{"compound": "Ni₃In₂Ge", "space_group": "P6/mmm", "system": "-2.4% biaxial strain in the (11-20) plane", "method": "r²SCAN", "volume [Å³/atom]": 16}
{"compound": "GeSiC₂", "space_group": "P4̄m2", "system": "+3% biaxial strain in the (001) plane", "method": "r²SCAN", "volume [Å³/atom]": 12}
{"compound": "HfTi₃Si₂C₆", "space_group": "P3m1", "method": "PET-OMat-S (machine-learned potential)", "volume [Å³/atom]": 13}
{"compound": "Nb₄AuGaC₂", "space_group": "P6̄m2", "method": "r²SCAN", "density of states within about 0.2 eV of the Fermi level [states/eV per atom]": 0.369}
{"compound": "Ni₂CuAl₃", "space_group": "Cmmm", "method": "GAM", "lowest optical phonon at the zone centre (negative if imaginary) [cm⁻¹]": 86.42}
{"compound": "hexagonal zinc telluride", "space_group": "P6₃mc", "system": "+3.38% shear strain between [0001] and [1-100]", "method": "PET-MAD-S 1.6+D3(BJ) (machine-learned potential)", "energy relative to the unstrained cell [meV/atom]": 1.875, "shear stress [GPa]": 0.641}
{"compound": "HfFeGa5", "space_group": "P4/mmm", "system": "-3.6% uniaxial strain along [100], other dimensions held", "method": "HSE", "density of states within about 0.2 eV of the Fermi level [states/eV per atom]": 0.241, "energy relative to the unstrained cell [meV/atom]": 16.31, "uniaxial stress, positive in tension [GPa]": -9.603}
{"compound": "HfV₃Ru₄", "space_group": "P4/mmm", "method": "MACE-MPA-0 (machine-learned potential)", "elastic constant C44 [GPa]": 74.24, "Poisson's ratio (Hill average)": 0.375, "longitudinal speed of sound in a polycrystal [km/s]": 5.112, "transverse speed of sound in a polycrystal [km/s]": 2.286, "elastic Debye temperature [K]": 315.0}
{"compound": "MnFe₂", "space_group": "Cmcm", "system": "-1.2% biaxial strain in the (100) plane", "method": "PET-OMat-S (machine-learned potential)", "remark": "without LO-TO splitting", "highest zone-center phonon [cm-1]": 315}
{"compound": "Bi₂OS₂", "space_group": "P4/nmm", "method": "DSH+SOC", "calculated band gap [eV]": 0.6, "expt.": "optical gap 0.99 eV (from a Tauc plot that assumes a direct transition, at an unstated temperature, by diffuse reflectance, on a powder)"}
{"compound": "NiZnAl", "space_group": "Pmmm", "method": "GGA-PBEsol", "remark": "without LO-TO splitting", "highest zone-center phonon [cm-1]": 382}
{"compound": "KRb₃Pt₂H₄", "space_group": "P4̄m2", "system": "-2.4% uniaxial strain along [100]", "method": "r²SCAN+D3(BJ)", "mean electronic relative permittivity": 3.232, "long-wavelength refractive index (mean over directions)": 1.798}